MoWTe₄, isolated sheet, isotropic in-plane strain of +0.8% | DFT (r2SCAN) | ionization energy 4.99 eV
GaIn₃Se₃S, isolated sheet | DFT-LDA | calculated smallest direct gap 1.433 eV
monoclinic V₂TiHfO₈ in Pm, (010) in-plane biaxial strain of +0.8% | DFT (PBEsol) | largest spin moment on one atom 0.909 μB
tetragonal TiRuBa₂O₆ in P4/mmm | DFT (r2SCAN) (remark: doubtful) | spin polarisation near the Fermi level -83.75 % | largest spin moment on one atom 1.116 μB
cubic yttrium oxide, (001) in-plane biaxial strain of -3% | DFT (PBEsol) (remark: doubtful) | hole mass (harmonic mean over directions) 1.823 m_e
GeO in P4/nmm | optB88-vdW | volume 15.2 Å³ per atom
rhombohedral ZnMgNBr in R3m, external pressure of 1.5 GPa | RPBE+D3 (remark: doubtful) | hole mass (harmonic mean over directions) 0.648 m_e
tetragonal NiTiSi₂ in P4/mmm, (001) in-plane biaxial strain of -2% | DFT (PBEsol) | lattice constant a 3.701 Å | lattice constant c 3.560 Å | density 5.542 g/cm³ | mean distance to the nearest neighbour 2.568 Å | shortest distance from Si to its first shell of neighbours 2.568 Å | longest distance from Si to its first shell of neighbours 2.617 Å
K6PAs in P-6m2 | DFT-LDA (remark: doubtful: it includes the strain energy of another functional's geometry) | formation energy -0.31 eV per atom
rocksalt cesium iodide | DFT (PBEsol) | volume 55.8 Å³ per atom; vs experiment: CsI (Pm-3m): volume = 47.62 Å³/atom (diffraction)
orthorhombic B₅N₂P₃ in Imm2, (010) in-plane biaxial strain of +1% | DFT (PBEsol) | calculated band gap 0.53 eV
SrCaTa2O6 in Imm2, -3.6% biaxial strain in the (001) plane | DFT (PBEsol) | density of states within about 0.2 eV of the Fermi level 0.280 states/eV per atom | energy relative to the unstrained cell 30.09 meV/atom | mean in-plane stress, positive in tension -10.90 GPa
Ta2Nb3N5 in C2/m, at 8 GPa | AM05 | density of states within about 0.2 eV of the Fermi level 0.384 states/eV per atom
cubic perovskite strontium titanate, +1.6% strain along the [111] axis, no transverse cell relaxation | PET-OMAD-S (machine-learned potential) | energy relative to the unstrained cell 2.923 meV/atom | uniaxial stress, positive in tension 4.912 GPa
orthorhombic Mo₃TaC₄ in Cmmm, using the TaNb₃C₄ cell parameters | vdW-DF-cx | calculated band gap 0.00 eV
monoclinic NaCrO₂ (sodium chromite) in C2/m | DFT (PBEsol) | magnetic moment 0.00 μB per atom
Co2SiO4 in Fd-3m, +3% biaxial strain in the (001) plane | DFT-LDA (remark: doubtful: the average over energy may be far from the value at the Fermi level itself, and can even change the other way) | density of states within about 0.4 eV of the Fermi level 0.598 states/eV per atom
tetragonal SnS₂ (tin disulfide) in I-42d | GW (G0W0@PBE) | calculated smallest direct gap 2.945 eV; vs experiment: SnS2 (CdI2 type (C6), P-3m1): smallest direct gap = 2.88 eV (direct transition, optical absorption)
SnZrSe₄, isolated sheet | DFT (PBEsol) | formation energy -0.73 eV per atom
ReMoS₂Se₂, isolated sheet, isotropic in-plane strain of +1% | PBE+SOC | density of states within about 0.2 eV of the Fermi level 0.558 states/eV per atom
rhombohedral VCa₃NaO₆ in R-3c | PBE+U | formation energy -2.89 eV per atom
Cs2PbGeI6 in Fm-3m | DFT (PBEsol) | hole mass (harmonic mean over directions) 0.072 m_e
HP3-silicon disulfide | WC | volume 21.6 Å³ per atom; vs experiment: volume = 21.34 Å³/atom (diffraction)
trigonal Zr₂TiO₆ in P-3m1 | hybrid DFT (HSE06) | calculated smallest direct gap 3.635 eV
tetragonal Rb₂PtCl₄ (rubidium tetrachloroplatinate) in P4/mmm | HSE06@PBE | calculated band gap 3.52 eV
trigonal ZnHgCdTe₃ in P3m1 | Stillinger-Weber (force field) | volume 31.9 Å³ per atom
tetragonal TiSnPb₂O₆ in P4/mmm | revTPSS (remark: doubtful: it includes the strain energy of another functional's geometry) | formation energy -1.91 eV per atom
cubic GeSi₇ in P-43m | DFT-LDA (remark: doubtful: it includes the strain energy of another functional's geometry) | energy relative to the P1 structure 0.33 meV/atom
orthorhombic HfZrO₄ (HZO) in Cmmm, under uniaxial strain of +2% in the [001] direction | DFT (PBE) | energy relative to the unstrained cell 5.424 meV/atom | uniaxial stress, positive in tension 6.827 GPa
monoclinic W₂Se₃S in Cm, (100) in-plane biaxial strain of +3% | optB88-vdW | volume 21.6 Å³ per atom
cubic PtVSi in F-43m, using the VCoSi cell parameters | PET-OMat-S (machine-learned potential) | lowest optical phonon at the zone centre (negative if imaginary) 352.5 cm⁻¹
cubic In₂RuLi in Fm-3m, +4.5% biaxial strain in (110), no Poisson relaxation | DFT (PBE) | density of states within about 0.2 eV of the Fermi level 0.583 states/eV per atom | mean Fermi velocity 5.690 10⁵ m/s | energy relative to the unstrained cell 44.96 meV/atom | mean in-plane stress, positive in tension 7.790 GPa